NbMo₂Cr [F4̄3m] was studied in r²SCAN, where its volume per atom equals 15.2 A^3/atom.
Within r²SCAN, Zr3Pd4Zn2 [C2/m] is found to have a width of the hyperbolic region of 0.00 eV and an average interband contribution to Im(ε) in the 800–2500 nm range of 42.
Within r2SCAN+rVV10, Ba(H₂PO₂)₂ (barium phosphinate) [Ccce] is found to have a calculated minimum direct energy gap of 5.66 eV.
Within r²SCAN, Yb₂ZnS₄ [Pnma] is found to have an average Bader volume of Yb of 14.6 Å3, an average Bader volume of Zn of 13.2 Å3 and an average Bader volume of S of 30.0 Å3.
Within r²SCAN, CsCl-type ScIr is found to have a Sc 3d orbital occupancy per atom of 1.9, a scandium 3d band centre (filled states only, Fermi level at zero) of -3.17 eV, an Ir 5d orbital occupancy per atom of 8.1 and an iridium 5d band centre (filled states only, Fermi level at zero) of -3.26 eV.
Ag2CrSe2F [Pmmn] was studied in r²SCAN, where its volume per atom equals 18.4 A^3/atom.
TaCo4Au [F-43m] was studied in r²SCAN, where its real part of the relative permittivity at 633 nm equals -1.0 and its imaginary permittivity ε″ at 633 nm equals 23.
Na₄CuTeO₆ [C2/c] was studied in HSE06, where its maximum magnitude of the atomic-sphere moment μ(Cu) equals 0.71 μB.
Mg₆InGa [P4/mmm] was studied in r²SCAN, where its imaginary part of the dielectric constant due to interband transitions at 3 eV equals 7.1 and its imaginary part of the dielectric constant due to interband transitions at 5 eV equals 1.1.
La₄BiAs₂P [P2/m] was studied in r2SCAN+rVV10, where its imaginary part of the dielectric constant due to interband transitions at 0.5 eV equals 8.7, its imaginary part of the dielectric constant due to interband transitions at 0.75 eV equals 11, its imaginary part of the dielectric constant due to interband transitions at 1 eV equals 10, its imaginary part of the dielectric constant due to interband transitions at 1.25 eV equals 9.6, its imaginary part of the dielectric constant due to interband transitions at 1.5 eV equals 9.7 and its imaginary part of the dielectric constant due to interband transitions at 2 eV equals 8.2.
NaNbO₃ (sodium metaniobate) [Pna2₁] was studied in r²SCAN, where its calculated minimum direct energy gap equals 2.92 eV. Experimentally, NaNbO3 (Pbcm) has a smallest direct gap of 4.45 eV (295 K, spectroscopic ellipsometry).
Within r²SCAN, Y₈ZnAl₂ [C2/m] is found to have a volume per atom of 28.0 A^3/atom.
Within r²SCAN, MgNiCu [Imma] is found to have an elastic tensor component C44 of 68.8 GPa, an elastic tensor component C55 of 65.3 GPa and an elastic tensor component C66 of 44.8 GPa.
Within HSE06, TlNiPtO₄ [Imma] is found to have a maximum magnitude of the atomic-sphere moment μ(Ni) of 1.70 μB and a maximum magnitude of the atomic-sphere moment μ(Tl) of 0.10 μB.
MnFe7 [Im-3m] was studied in r²SCAN, where its Mn 3d orbital occupancy per atom equals 5.8, its manganese 3d band centre (filled states only, Fermi level at zero) equals -2.09 eV, its Fe 3d orbital occupancy per atom equals 6.7 and its iron 3d band centre (filled states only, Fermi level at zero) equals -2.36 eV.
Within r2SCAN+U, RaVF6 [C2/m] is found to have an average Bader volume of Ra of 26.4 Å3, an average Bader volume of V of 6.4 Å3 and an average Bader volume of F of 14.4 Å3.
HfVFe [Imma] was studied in r²SCAN, where its PDOS(E_F) of hafnium 5d orbitals per eV per atom of Hf equals 0.52, its PDOS(E_F) of vanadium 3d orbitals per eV per atom of V equals 0.65 and its PDOS(E_F) of iron 3d orbitals per eV per atom of Fe equals 0.44.
NaTl2RuCl6 [Fm-3m] was studied in r2SCAN+rVV10, where its effective valence band density of states (300 K) equals 3.2e+20 per cm³, its ΔE to next VB (same spin) equals 0.03 eV and its magnitude of the VBM offset between spin channels equals 0.34 eV.
Within r²SCAN, Mg₂ZnAs₂ [Ibam] is found to have a B_0 of 64 GPa.
TlPb2LaBr8 [P2/m] was studied in r2SCAN+rVV10, where its valence-band separation E_v1 − E_v2 equals 0.42 eV.
Mg6NiAu5 [Cmmm] was studied in r²SCAN, where its electronic density of states at the Fermi level N(E_F) equals 0.30 per eV per atom.
Within r²SCAN, Sc₃AlC₃ [Pmma] is found to have an average Bader volume of Sc of 11.0 Å3, an average Bader volume of Al of 23.7 Å3 and an average Bader volume of C of 15.3 Å3.
Within r²SCAN, Tl₂Ta₂O₇ [Fd3̄m] is found to have an intensity reflection coefficient at 450 nm of 24 %, an intensity reflection coefficient at 550 nm of 15 %, an intensity reflection coefficient at 633 nm of 11 % and an intensity reflection coefficient at 650 nm of 10 %.
Sc₃Ag₂Ga₃ [Cmcm] was studied in r²SCAN, where its Ga 4p orbital occupancy per atom equals 2.7 and its gallium 4p band centre (filled states only, Fermi level at zero) equals -2.46 eV.